First-principles data

DFT-PBE predicts that MnAu2 (I4/mmm) (under an applied pressure of 5 GPa) has an atomic volume of 16 Å³ per atom.

In experiments on unstrained MgAg (Pm-3m), the volume is 18.16 Å³/atom (diffraction). DFT-PBEsol gives MgAg (R-3m) (-4.5% biaxial strain parallel to (0001)) an atomic volume of 17 Å³ per atom.

DFT-PBEsol gives Ba2LuAg3O6 (P4/mmm) an atomic volume of 17 Å³ per atom.

DFT-PBEsol predicts that TaMoN2 (Imm2) has an atomic volume of 10 Å³ per atom.

When unstrained Ti (P63/mmc) is measured, the volume is 17.64 Å³/atom (diffraction). GFN1-xTB (tight binding) predicts that omega-Ti (+0.8% biaxial strain parallel to (11-20)) has an atomic volume of 18 Å³ per atom.

DFT-PBE predicts that Sc2InGaSe6 (P-3m1) has an atomic volume of 27 Å³ per atom.

DFT-PBEsol predicts that Ba3ZrTi2O9 (Pmm2) has an atomic volume of 13 Å³ per atom.

DFT-PBE predicts that H4PF (P63mc) has an atomic volume of 16 Å³ per atom.

PET-OMat-S+D3(BJ) (machine-learned potential) predicts that GaAl3N4 (P-43m) has an atomic volume of 11 Å³ per atom.

DFT-PBEsol predicts that NbTaN2 (P-6m2) (ordered P-6m2 structure with 25% unlike-atom pairs) has an atomic volume of 11 Å³ per atom.

SevenNet-0 (machine-learned potential) predicts that Sn2GeSi4 (R3m) (+0.5% biaxial strain in the (0001) plane) has an atomic volume of 25 Å³ per atom.

PET-MAD-S 1.6+D3(BJ) (machine-learned potential) predicts that Al3V3N8 (R-3m) (-3% biaxial strain in the (0001) plane) has an atomic volume of 9 Å³ per atom.